We ran TM on the (1 1 0) surface plane of VCo3Ga2 [P4/mmm, tetragonal] (film 7.6 angstroms in thickness) (remark: doubtful: it includes the strain energy of another functional's geometry) and found that its E_surf is 2.53 J/m2.
We ran BLYP on a (101) film of TiAg (about 14 Å thick, with Cd for the outermost Ag) and found that its computed energy gap is 0.00 eV.
When the (0 1 0) surface plane of Cs2PdSb2 [Cmcm, orthorhombic] (film 7.5 angstroms in thickness) is calculated with PBEsol, the conduction band minimum below the vacuum level is 1.61 eV.
We ran LDA on a neutral vacancy on the tin sublattice (4-fold site) in tin sesquiselenide (Sn2Se3) [Cc, monoclinic] (30-atom host supercell, Se-rich regime) (remark: doubtful: it includes the strain energy of another functional's geometry) and found that its formation enthalpy is 1.07 eV.
We ran TPSS on 211 MAX phase vanadium aluminum carbide and found that its mean density of states in a window of roughly ±0.4 eV centred on EF is 0.551 states/eV per atom.
We ran PBEsol on the (110) surface of FeF2 [C2/m] (9.2 Å film) (remark: not the ground state) and found that its average nearest-neighbour interatomic distance is 1.979 Å, its film thickness (nucleus to nucleus) is 8.472 Å and its closest atom–atom distance is 1.893 Å.
We ran HSE06 on the (010) surface of Sr2AlGeP [P21/m] (12.7 Å film) and found that its computed energy gap is 0.80 eV.
When chromium-site molybdenum in scheelite-type strontium chromate (substituted fraction x = 1/4) is calculated with DD-RSH-CAM, the computed largest gap near EF is 6.076 eV and the computed highest occupied to lowest unoccupied eigenvalue gap is 6.076 eV. Measurements on SrCrO4 (P21/c) find an optical gap of 2.45 eV (taken as an indirect gap, at an unstated temperature, by optical absorption, on a single crystal).
We ran r²SCAN+rVV10 on the (10-10) surface plane of Pb2SnS2Se [P-3m1, trigonal] (film 10.9 angstroms in thickness) and found that its ionization potential (IP) is 4.86 eV.
When RhIn5 [I4/mcm, tetragonal] is calculated with r2SCAN, the mean density of states in a window of roughly ±0.4 eV centred on EF is 0.394 states/eV per atom.
When FeZrF6 [Fm-3m] is calculated with r2SCAN, the mean density of states in a window of roughly ±0.4 eV centred on EF is 0.502 states/eV per atom, the spin polarisation in the vicinity of the Fermi level is -100 % and the largest atomic spin magnetic moment is 3.656 μ_B.
When the (1 1 0) surface plane of WIr2Al [P4/mmm, tetragonal] (film 4.0 angstroms in thickness) is calculated with HSE12s+SOC, the mean density of states in a window of roughly ±0.2 eV centred on EF is 0.650 states/eV per atom.
When a neutral Y vacancy in Y6In2NO [Fm-3m] (40-atom cell) is calculated with PBEsol, the mean density of states in a window of roughly ±0.4 eV centred on EF is 0.470 states/eV per atom.
When the (1 1 0) surface plane of Sc2RuNi [Fm-3m, cubic] (film 4.4 angstroms in thickness) is calculated with HSE06, the computed energy gap is 0.00 eV.
When the (0 0 1) surface plane of ScGaO3 [C2/c, monoclinic] (film 7.9 angstroms in thickness) is calculated with r2SCAN, the E_surf is 1.46 J/m2.
We ran LDA on a neutral vacancy on the fluorine sublattice (site 2 of 3) in CrGe2F6 [P-1, triclinic] (supercell of 36 atoms) and found that its M_tot per cell is 15 μ_B and its largest atomic spin magnetic moment is 3.951 μ_B.